Simulation summary

formula & space group & system & theory & remark & result & experiment \\
\hline
Cr2Si2O7 & C2/m & Sn substituting for Cr, 1 in 6 & PBEsol+U & not the ground state & total spin magnetic moment of the cell 14 μ_B; maximum atom-resolved spin moment 2.880 μ_B & - \\
Ag$_{3}$F$_{7}$Ti & #160 & vanadium-on-Ti substitution, 1-in-4 replacement & PBEsol & - & total spin magnetic moment of the cell 1 μ_B; maximum atom-resolved spin moment 0.848 μ_B & - \\
MoS$_{4}$V & #8 & - & r2SCAN+D3(BJ) & - & electronic density of states near the Fermi level (within about 0.2 eV) 0.475 states/eV per atom & - \\
Al$_{2}$O$_{7}$Si$_{2}$ & #12 & - & rigid-ion Morse (force field) & doubtful: it relaxed to a cell whose proportions differ from the given one's by over 8% & lowest optical phonon frequency at Γ (imaginary shown as negative) -116.0 cm-1 & - \\
D022 tantalum trialuminide & - & Bi-on-Al substitution (site 1 of 2), 1-in-27 replacement & PBEsol & - & substitution energy E$_{sub}$ 3.3 eV & - \\
titanium monoboride (TiB) & #63 & - & PBEsol & - & mean atomic volume 10 Å^3/atom & TiB (Pnma): volume = 10.67 Å³/atom (diffraction) \\
B1 tantalum carbide & - & (001) facet, slab thickness = 11.1 Å & PBEsol & - & calculated VBM–CBM gap 0.0 eV & - \\
Mo$_{8}$Ta$_{3}$ & #12 & - & PBEsol & - & electronic density of states near the Fermi level (within about 0.4 eV) 0.496 states/eV per atom; Voigt–Reuss–Hill shear modulus 116.2 GPa; VRH-averaged elastic modulus E 303.9 GPa; VRH Poisson's ratio 0.307; speed of sound (longitudinal, polycrystalline) 5.790 km s⁻¹; transverse sound velocity v$_{t}$ of the polycrystalline aggregate 3.053 km s⁻¹ & - \\
Cu$_{2}$PdY$_{3}$ & #123 & (110) facet, slab thickness = 9.7 Å & r2SCAN+SOC & - & electronic density of states near the Fermi level (within about 0.2 eV) 0.807 states/eV per atom & - \\
TiSi2C3 & Imm2 & - & r2SCAN & - & mean atomic volume 11 Å^3/atom & - \\
AlBa$_{2}$In$_{7}$ & #21 & - & HSE06 & - & electronic density of states near the Fermi level (within about 0.4 eV) 0.244 states/eV per atom & - \\
In$_{2}$Ir$_{3}$V & #123 & - & SevenNet-0 (machine-learned potential) & - & incompressibility 184 GPa & - \\
BiLa$_{3}$Sn$_{4}$ & #140 & Sb-on-Bi substitution, 1-in-4 replacement & HSE06 & - & electronic density of states near the Fermi level (within about 0.4 eV) 0.458 states/eV per atom & - \\
MoSSe & Pnnm & sheet, 1 layer & PET-OMAD-S (machine-learned potential) & doubtful: it includes the strain energy of another functional's geometry & E$_{f}$ -0.8 eV atom⁻¹ & - \\
GeRu$_{4}$Si$_{3}$ & #146 & - & PBEsol & - & mixing energy relative to RuSi and RuGe in the P213 structure 10.29 meV atom⁻¹ & - \\
AgPbS$_{4}$SnY & #10 & - & r2SCAN & - & mean atomic volume 24 Å^3/atom & - \\